Calculated properties

When unstrained SnS (Pnma) is measured, the band gap is 1.07 eV. We ran hybrid DFT (HSE06) on TlI-type SnS ([010] axis strained by +1.6%, remaining dimensions unchanged) and found that its calculated band gap is 0.59 eV.

When FeRuPt4Ni4 [P4mm] (+1.5% biaxial (110) strain at constant perpendicular cell length) is calculated with HSEsol, the calculated band gap is 0.00 eV.

When Cu2Au6In [Immm] is calculated with SOGGA11 (remark: doubtful: it relaxed to a cell whose proportions differ from the given one's by over 8%), the calculated band gap is 0.00 eV.

We ran DFT (r2SCAN) on Ti2FeCo2 [Immm] (+2% [001] uniaxial strain) (remark: doubtful) and found that its calculated band gap is 0.00 eV.

We ran DFT (r2SCAN) on PuIn2 [Cmmm] (remark: not the ground state; doubtful: it relaxed to a cell whose proportions differ from the given one's by over 8%) and found that its calculated band gap is 0.00 eV.

We ran hybrid DFT (HSE06) on V2WSi6 [C222] ([001] axis strained by +2%, remaining dimensions unchanged) and found that its calculated band gap is 0.00 eV.

We ran hybrid DFT (HSE06) on KGeP [R3m] and found that its calculated band gap is 1.38 eV.

We ran DFT (PBEsol) on Ca3GeO5 [P-43m] (under biaxial strain of -1% in the (001) plane) and found that its calculated band gap is 2.55 eV.

We ran DFT (PBEsol) on ScNiAl2 [Cmcm] and found that its calculated band gap is 0.00 eV.

As measured, unstrained ScPO4 (I41/amd) has a band gap of 7.2 eV. We ran evGW@r2SCAN on ScPO4 [P6222] (on the lattice of AlPO4) and found that its calculated band gap is 8.76 eV.

We ran SCAN on Sn3GeSi2 [I-4m2] and found that its calculated band gap is 0.32 eV.

When TaRh2 [Cmmm] is calculated with revTPSS, the calculated band gap is 0.00 eV.

When KNaTa2O6 [Amm2] (under biaxial strain of +3% in the (100) plane) is calculated with DFT (PBEsol), the calculated band gap is 2.52 eV.

When Sr6SnSiNF [F-43m] is calculated with vdW-DF3-opt1, the calculated band gap is 0.00 eV.

When MnPd2 [Pnma] is calculated with DFT (r2SCAN), the calculated band gap is 0.00 eV.

We ran hybrid DFT (HSE06) on Ta8Ru3Zn [P4/mmm] (at p = 4 GPa) and found that its calculated band gap is 0.00 eV.